Calculated properties

Compound & Symmetry & Case & Functional & Remark & Result & experimental value \\
\hline
TaN & P-62m & - & PBEsol & - & basal-plane ρ$_{e}$-ph at 300 K 10.63 uOhm cm; phonon-limited electrical resistivity ρ$_{c}$ at 300 K 10.85 uOhm cm; electron-phonon coupling parameter 0.113; conduction-electron mean free path at 300 K 33.49 nm & resistivity = 128 μΩ cm (ε) \\
columbium carbide & P$\bar{6}$m2 & on the lattice of WC & PBEsol & - & basal-plane ρ$_{e}$-ph at 300 K 30.39 uOhm cm; phonon-limited electrical resistivity ρ$_{c}$ at 300 K 28.30 uOhm cm; electron-phonon coupling parameter 1.098; conduction-electron mean free path at 300 K 2.553 nm & unstrained NbC (Fm-3m): resistivity = 19 μΩ cm, resistivity = 20 μΩ cm; unstrained NbC (rocksalt, Fm-3m): electron–phonon coupling constant = 0.848 (single crystal, by McMillan's formula, resistivity and susceptibility with McMillan equation) \\
Al$_{2}$TaTi & I4/mmm & - & r²SCAN & - & basal-plane ρ$_{e}$-ph at 300 K 15.95 uOhm cm; phonon-limited electrical resistivity ρ$_{c}$ at 300 K 17.34 uOhm cm; electron-phonon coupling parameter 0.369; conduction-electron mean free path at 300 K 7.931 nm & - \\
CuPt & P$\bar{6}$m2 & - & PBEsol & - & basal-plane ρ$_{e}$-ph at 300 K 3.517 uOhm cm; phonon-limited electrical resistivity ρ$_{c}$ at 300 K 7.163 uOhm cm; electron-phonon coupling parameter 0.178; conduction-electron mean free path at 300 K 19.88 nm & - \\
rutile-type ruthenia & - & at 6 GPa & PBEsol & - & basal-plane ρ$_{e}$-ph at 300 K 36.75 uOhm cm; phonon-limited electrical resistivity ρ$_{c}$ at 300 K 38.75 uOhm cm; electron-phonon coupling parameter 0.869; conduction-electron mean free path at 300 K 4.428 nm & RuO2 (P42/mnm) at ambient pressure: resistivity = 36 μΩ cm (along c, 295 K, AC four-probe); RuO2 (rutile, P42/mnm) at ambient pressure: resistivity = 35.2 μΩ cm (300 K) \\
nickeline (nickel monoarsenide) & P6$_{3}$/mmc & +1% biaxial strain in the (0001) plane & r²SCAN & - & basal-plane ρ$_{e}$-ph at 300 K 15.15 uOhm cm; phonon-limited electrical resistivity ρ$_{c}$ at 300 K 16.16 uOhm cm; electron-phonon coupling parameter 0.506; conduction-electron mean free path at 300 K 6.024 nm & unstrained NiAs (P63/mmc): resistivity = 34 μΩ cm (powder, 300 K, four-lead); unstrained NiAs (niccolite, P63/mmc): resistivity = 200 μΩ cm (natural mineral sample) \\
VW$_{2}$N$_{3}$ & P$\bar{6}$m2 & - & PBEsol & doubtful & basal-plane ρ$_{e}$-ph at 300 K 20.92 uOhm cm & - \\
hexagonal rhenium diboride & - & - & PBEsol & - & basal-plane ρ$_{e}$-ph at 300 K 12.09 uOhm cm; phonon-limited electrical resistivity ρ$_{c}$ at 300 K 2.832 uOhm cm; electron-phonon coupling parameter 0.219; conduction-electron mean free path at 300 K 18.16 nm & - \\
W$_{2}$Ta & P$\bar{3}$m1 & - & r²SCAN & - & basal-plane ρ$_{e}$-ph at 300 K 4.330 uOhm cm; phonon-limited electrical resistivity ρ$_{c}$ at 300 K 4.376 uOhm cm; electron-phonon coupling parameter 0.191; conduction-electron mean free path at 300 K 22.40 nm & - \\
iridium & - & +1.5% biaxial strain in the (001) plane & r²SCAN & - & basal-plane ρ$_{e}$-ph at 300 K 5.237 uOhm cm; phonon-limited electrical resistivity ρ$_{c}$ at 300 K 5.432 uOhm cm; electron-phonon coupling parameter 0.464; conduction-electron mean free path at 300 K 7.654 nm & unstrained Ir (Fm-3m): resistivity = 5.3 μΩ cm (293 K); unstrained Ir (fcc, Fm-3m): resistivity = 5.3 μΩ cm (273 K), electron–phonon coupling constant = 0.35 \\
hcp elemental lithium & - & - & PBEsol & - & basal-plane ρ$_{e}$-ph at 300 K 9.958 uOhm cm; phonon-limited electrical resistivity ρ$_{c}$ at 300 K 10.04 uOhm cm; electron-phonon coupling parameter 0.365; conduction-electron mean free path at 300 K 10.37 nm & Li (Im-3m): resistivity = 9.47 μΩ cm (298 K); Li (bcc, Im-3m): resistivity = 9.28 μΩ cm (293 K); Li (phase not stated): electron–phonon coupling constant = 0.41 (empirical, from tunnelling, Tc and specific heat) \\
Al$_{3}$Ru$_{2}$ & I4/mmm & - & r²SCAN & - & basal-plane ρ$_{e}$-ph at 300 K 6.430 uOhm cm; phonon-limited electrical resistivity ρ$_{c}$ at 300 K 21.37 uOhm cm; electron-phonon coupling parameter 0.163; conduction-electron mean free path at 300 K 22.02 nm & - \\
VZrN & P4/nmm & on the lattice of TaVN & PBEsol & - & basal-plane ρ$_{e}$-ph at 300 K 12.46 uOhm cm; phonon-limited electrical resistivity ρ$_{c}$ at 300 K 22.78 uOhm cm; electron-phonon coupling parameter 0.382; conduction-electron mean free path at 300 K 7.732 nm & - \\
NbHfCN & P3m1 & - & r²SCAN & - & basal-plane ρ$_{e}$-ph at 300 K 32.80 uOhm cm; phonon-limited electrical resistivity ρ$_{c}$ at 300 K 18.32 uOhm cm; electron-phonon coupling parameter 0.292; conduction-electron mean free path at 300 K 15.06 nm & - \\
BaSi2 & P-3m1 & on the lattice of CaSi2 & PBEsol & - & basal-plane ρ$_{e}$-ph at 300 K 17.54 uOhm cm; phonon-limited electrical resistivity ρ$_{c}$ at 300 K 35.77 uOhm cm; electron-phonon coupling parameter 0.423; conduction-electron mean free path at 300 K 8.655 nm & - \\
φ-AgIn2 & I4/mcm & -1% biaxial strain in the (001) plane & PBEsol & - & basal-plane ρ$_{e}$-ph at 300 K 9.169 uOhm cm; phonon-limited electrical resistivity ρ$_{c}$ at 300 K 10.53 uOhm cm; electron-phonon coupling parameter 0.590; conduction-electron mean free path at 300 K 10.36 nm & - \\
indium metal & I4/mmm & at 0.5 GPa & r²SCAN & - & basal-plane ρ$_{e}$-ph at 300 K 9.359 uOhm cm; phonon-limited electrical resistivity ρ$_{c}$ at 300 K 9.881 uOhm cm; electron-phonon coupling parameter 1.157; conduction-electron mean free path at 300 K 7.816 nm & In (I4/mmm) at ambient pressure: resistivity = 8.33 μΩ cm (in the basal plane, 298 K); In (fct, I4/mmm) at ambient pressure: electron–phonon coupling constant = 0.834 (tunnelling spectroscopy); In (tetragonal, I4/mmm) at ambient pressure: resistivity = 8 μΩ cm (single crystal, along c, 298 K) \\
Hf2Pd & I4/mmm & - & PBEsol & - & basal-plane ρ$_{e}$-ph at 300 K 14.93 uOhm cm; phonon-limited electrical resistivity ρ$_{c}$ at 300 K 16.84 uOhm cm; electron-phonon coupling parameter 0.324; conduction-electron mean free path at 300 K 8.931 nm & - \\
CuAu & P4/mmm & on the lattice of NiCu & r²SCAN & - & basal-plane ρ$_{e}$-ph at 300 K 1.359 uOhm cm; phonon-limited electrical resistivity ρ$_{c}$ at 300 K 1.127 uOhm cm; electron-phonon coupling parameter 0.097; conduction-electron mean free path at 300 K 66.81 nm & unstrained CuAu (Fm-3m): resistivity = 14 μΩ cm (atomically disordered) \\
L12 Ni$_{3}$Ge & - & +2.4% uniaxial strain along [111], other dimensions held & PBEsol & doubtful & basal-plane ρ$_{e}$-ph at 300 K 39.48 uOhm cm; phonon-limited electrical resistivity ρ$_{c}$ at 300 K 42.25 uOhm cm; electron-phonon coupling parameter 0.107; conduction-electron mean free path at 300 K 11.82 nm & - \\
trinickel nitride & P6$_{3}$22 & - & PBEsol & - & basal-plane ρ$_{e}$-ph at 300 K 40.25 uOhm cm; phonon-limited electrical resistivity ρ$_{c}$ at 300 K 15.43 uOhm cm; electron-phonon coupling parameter 0.247; conduction-electron mean free path at 300 K 6.407 nm & Ni3N (hexagonal, P6322): resistivity = 75 μΩ cm \\
TiHfN$_{2}$ & R3m & - & r²SCAN & - & basal-plane ρ$_{e}$-ph at 300 K 27.05 uOhm cm; phonon-limited electrical resistivity ρ$_{c}$ at 300 K 31.95 uOhm cm; electron-phonon coupling parameter 0.554; conduction-electron mean free path at 300 K 4.963 nm & - \\
TiWC & P3m1 & - & PBEsol & doubtful & basal-plane ρ$_{e}$-ph at 300 K 75.55 uOhm cm; phonon-limited electrical resistivity ρ$_{c}$ at 300 K 53.92 uOhm cm; electron-phonon coupling parameter 0.189; conduction-electron mean free path at 300 K 6.654 nm & - \\
ScAu2 & I4/mmm & - & r²SCAN & - & basal-plane ρ$_{e}$-ph at 300 K 9.576 uOhm cm; phonon-limited electrical resistivity ρ$_{c}$ at 300 K 11.22 uOhm cm; electron-phonon coupling parameter 0.174; conduction-electron mean free path at 300 K 16.80 nm & - \\
copper & - & -0.75% biaxial strain in the (001) plane & PBEsol & - & basal-plane ρ$_{e}$-ph at 300 K 1.645 uOhm cm; phonon-limited electrical resistivity ρ$_{c}$ at 300 K 1.640 uOhm cm; electron-phonon coupling parameter 0.117; conduction-electron mean free path at 300 K 40.88 nm & unstrained Cu (Fm-3m): resistivity = 1.724 μΩ cm (293 K), electron–phonon coupling constant = 0.13 (average over Fermi surface); unstrained Cu (fcc, Fm-3m): resistivity = 1.68 μΩ cm (273 K) \\
TiSb2 & I4/mcm & +1% biaxial strain in the (001) plane & PBEsol & doubtful & basal-plane ρ$_{e}$-ph at 300 K 57.25 uOhm cm; phonon-limited electrical resistivity ρ$_{c}$ at 300 K 38.26 uOhm cm; electron-phonon coupling parameter 0.102; conduction-electron mean free path at 300 K 16.73 nm & - \\
Sn$_{2}$PdAg & P$\bar{3}$m1 & on the lattice of AgCuSn2 & PBEsol & - & basal-plane ρ$_{e}$-ph at 300 K 10.61 uOhm cm; phonon-limited electrical resistivity ρ$_{c}$ at 300 K 19.46 uOhm cm; electron-phonon coupling parameter 0.491; conduction-electron mean free path at 300 K 8.745 nm & - \\
palladium monoselenide & P6$_{3}$/mmc & - & PBEsol & doubtful: the k-mesh, or the interpolation on it, may be too coarse & basal-plane ρ$_{e}$-ph at 300 K 47.07 uOhm cm; phonon-limited electrical resistivity ρ$_{c}$ at 300 K 27.47 uOhm cm; electron-phonon coupling parameter 0.932; conduction-electron mean free path at 300 K 4.248 nm & - \\
hcp yttrium & - & +1.5% biaxial strain in the (0001) plane & PBEsol & doubtful & basal-plane ρ$_{e}$-ph at 300 K 65.95 uOhm cm & unstrained Y (hexagonal, P63/mmc): resistivity = 72 μΩ cm (in the basal plane) \\
HfTaCN & P4/mmm & - & PBEsol & - & basal-plane ρ$_{e}$-ph at 300 K 15.22 uOhm cm; phonon-limited electrical resistivity ρ$_{c}$ at 300 K 15.30 uOhm cm; electron-phonon coupling parameter 0.759; conduction-electron mean free path at 300 K 4.958 nm & - \\
Al$_{2}$SrGe$_{2}$ & P$\bar{3}$m1 & on the lattice of SrAl2Si2 & PBEsol & doubtful & basal-plane ρ$_{e}$-ph at 300 K 51.28 uOhm cm; phonon-limited electrical resistivity ρ$_{c}$ at 300 K 151.4 uOhm cm; electron-phonon coupling parameter 0.193; conduction-electron mean free path at 300 K 14.45 nm & - \\
Cu2Al3 & P-3m1 & +2% biaxial strain in the (0001) plane & PBEsol & - & basal-plane ρ$_{e}$-ph at 300 K 9.352 uOhm cm; phonon-limited electrical resistivity ρ$_{c}$ at 300 K 11.77 uOhm cm; electron-phonon coupling parameter 0.327; conduction-electron mean free path at 300 K 13.88 nm & - \\